With PET-OMat-S (machine-learned potential), we obtain for Mn7Ni in Im-3m a volume of 11.7 Å³/atom. Calculations on cubic Cs2AgLaCl6 in Fm-3m, #225 with DFT (PBEsol) yield a volume of 31.6 Å³/atom. With DFT (PBEsol), we obtain for rhombohedral Zr2Mo2CrC5 in R3m, #160 (uniaxial [0001] strain of +1%) a volume of 10.7 Å³/atom. When C12H14Cl2N2O8 (P-1) at ambient pressure is measured, the volume is 10.17 Å³/atom (120 K, diffraction). With r2SCAN+D3(BJ), we obtain for triclinic C12H14Cl2N2O8 in P-1, #2 (at a pressure of 3 GPa) a volume of 8.7 Å³/atom. With DFT (PBEsol), we obtain for Pb7SnSe8 in Fm-3m (+0.5% biaxial strain in the (001) plane) a volume of 28.4 Å³/atom. Calculations on monoclinic Ga3BN3As in Cm, #8 (at a pressure of 9 GPa) with DFT (PBEsol) yield a volume of 11.5 Å³/atom. With GFN1-xTB (tight binding), we obtain for zinc-blende SiGe in F-43m, #216 (uniaxial [001] strain of +1%) a volume of 23.2 Å³/atom. With MACE-MPA-0 (machine-learned potential), we obtain for tetragonal Mg3Au4Ga in P4/mmm, #123 a volume of 17.9 Å³/atom. Calculations on orthorhombic Al2ZnN in Cmcm, #63 with PET-OMat-S (machine-learned potential) yield a volume of 12.3 Å³/atom. With PET-MAD-S 1.6 (machine-learned potential), we obtain for rhombohedral HfWTi3C5 in R3m, #160 (at a pressure of 6 GPa) a volume of 10.4 Å³/atom. With SevenNet-l3i5 (machine-learned potential), we obtain for Mn6NiAs2 in P-62m a volume of 13.6 Å³/atom. Measurements on LaAs (Fm-3m) find a volume of 29.09 Å³/atom (diffraction). With DFT (PBEsol), we obtain for CsCl-type LaAs a volume of 25.1 Å³/atom. With r2SCAN meta-GGA, we obtain for rhombohedral IrO3 in R-3c, #167 a volume of 10.7 Å³/atom. Calculations on orthorhombic Sn2GeSi5 in Amm2, #38 with PET-MAD-S 1.6 (machine-learned potential) yield a volume of 23.9 Å³/atom. With vdW-DF-cx, we obtain for orthorhombic Rb4F3Br in Pmmm, #47 a volume of 27.8 Å³/atom. Calculations on orthorhombic PbCu3O2Se2 in Fmm2, #42 with r2SCAN meta-GGA yield a volume of 19.2 Å³/atom.